TbFe6Sn6 (Cmcm): calculated and measured properties

Volume: calculated: r²SCAN 17.51 Å³/atom; GGA-PBE 17.55 Å³/atom | experiment: 17.22 Å³/atom (diffraction)